rutile vanadium dioxide [P4_2/mnm] (at 4.5 GPa) was studied in MACE-MPA-0 (machine-learned potential), where its lowest ω_opt(Γ) (< 0 if imaginary) equals 109.9 cm-1.
Within HSE, orthorhombic LaYAuGe [Amm2] is found to have an incompressibility of 73 GPa.
tetragonal BaSrIn2Al2 [P4mm] was studied in HSE, where its near-Fermi-level density of states (DOS, window half-width ≈ 0.4 eV) equals 0.241 states/eV per atom.
As measured, ScVO4 (I41/amd) has a volume of 11.79 Å³/atom (296 K, diffraction). scheelite-type scandium vanadate was studied in BEEF-vdW, where its atomic volume equals 10.9 Å3/atom.
hexagonal RbBrF2 [P6_3/mmc] was studied in GGA-PBEsol (remark: without LO-TO splitting), where its highest optical phonon frequency at Γ equals 508 cm-1.
rhombohedral AlGa3Sb3P [R3m] was studied in GGA-PBEsol, where its longitudinal wave velocity of the polycrystalline aggregate equals 4.536 km s⁻¹, its S-wave velocity of the polycrystalline material equals 2.589 km s⁻¹ and its Debye temperature from elastic constants equals 287.9 K.
monoclinic MgCdSeTe [Cc] was studied in r²SCAN, where its ΔHf equals -0.95 eV per atom.
tetragonal ZnGa2SiP4 [I-42m] was studied in r²SCAN, where its lowest ω_opt(Γ) (< 0 if imaginary) equals 109.3 cm-1.
Within GGA-PBEsol, rhombohedral LiThNSe [R-3m] is found to have a lowest ω_opt(Γ) (< 0 if imaginary) of 82.52 cm-1, a mean high-frequency relative permittivity of 6.857 and a long-wavelength refractive index n∞ averaged over polarisation directions of 2.619.
Within revPBE0, orthorhombic ordered Sn0.5Si0.5O2 [Cmmm] is found to have a computed minimum direct band gap of 4.896 eV.
Within GGA-PBEsol, orthorhombic FrLiCdTeSe [C222_1] is found to have an ε(0) of 10.9.
cubic Ba2TiPdO6 [Fm-3m] was studied in HLE17 (remark: doubtful), where its hole effective mass (harmonic mean over directions) equals 4.046 m_e.
tetragonal ordered Sn0.5Ge0.5S2 [P-42c] was studied in WC, where its electron effective mass equals 0.23 m_e.
Within PBEsol+D3(BJ), MgZnS2 [P-4m2] (-1% biaxial strain in the (001) plane) is found to have a computed band gap of 2.52 eV.
rhombohedral BaLa2Ni [R3m] was studied in GGA-PBEsol, where its near-Fermi-level density of states (DOS, window half-width ≈ 0.2 eV) equals 1.376 states/eV per atom and its mean carrier speed at the Fermi energy equals 1.783 10⁵ m/s.
Within PBEsol0, orthorhombic CdHgZnTe3 [Pmm2] is found to have a computed band gap of 1.63 eV.
Al2BN2P [Imm2] was studied in GGA-PBEsol, where its atomic volume equals 11.1 Å3/atom.
Within r²SCAN-L, tetragonal WNi2Cu [P4/mmm] is found to have a near-Fermi-level density of states (DOS, window half-width ≈ 0.2 eV) of 0.576 states/eV per atom and a mean carrier speed at the Fermi energy of 4.068 10⁵ m/s.
CaMgSn [P63mc] was studied in PET-OMAD-S (machine-learned potential), where its ΔHf equals -0.57 eV per atom.
Within GGA-PBEsol, tetragonal ordered Ba0.5Ca0.5Eu2 [P4/mmm] is found to have an atomic volume of 41.3 Å3/atom.
triclinic AlInGa2S4Se2 [P1] was studied in MACE-MPA-0 (machine-learned potential), where its atomic volume equals 25.2 Å3/atom.
trigonal Sc2InGaO6 [P-3m1] was studied in GGA-PBEsol, where its hole effective mass (harmonic mean over directions) equals 0.679 m_e, its isotropic shear modulus μ (Hill approximation) equals 44.16 GPa, its VRH Young's modulus equals 121.8 GPa, its elastic tensor component C11 equals 250.6 GPa and its elastic tensor component C12 equals 210.1 GPa.
orthorhombic CsCuCdSe2 [Cmme] was studied in GGA-PBEsol, where its lowest ω_opt(Γ) (< 0 if imaginary) equals -42.39 cm-1, its mean high-frequency relative permittivity equals 5.766 and its long-wavelength refractive index n∞ averaged over polarisation directions equals 2.401.
Fr2MoOI5 [I4mm] (-3% uniaxial strain along [110]) was studied in GGA-PBEsol (remark: not the ground state), where its largest on-site spin moment equals 0.414 μB, its E_strain equals 1.102 meV/atom and its uniaxial stress (tension positive) equals -0.283 GPa.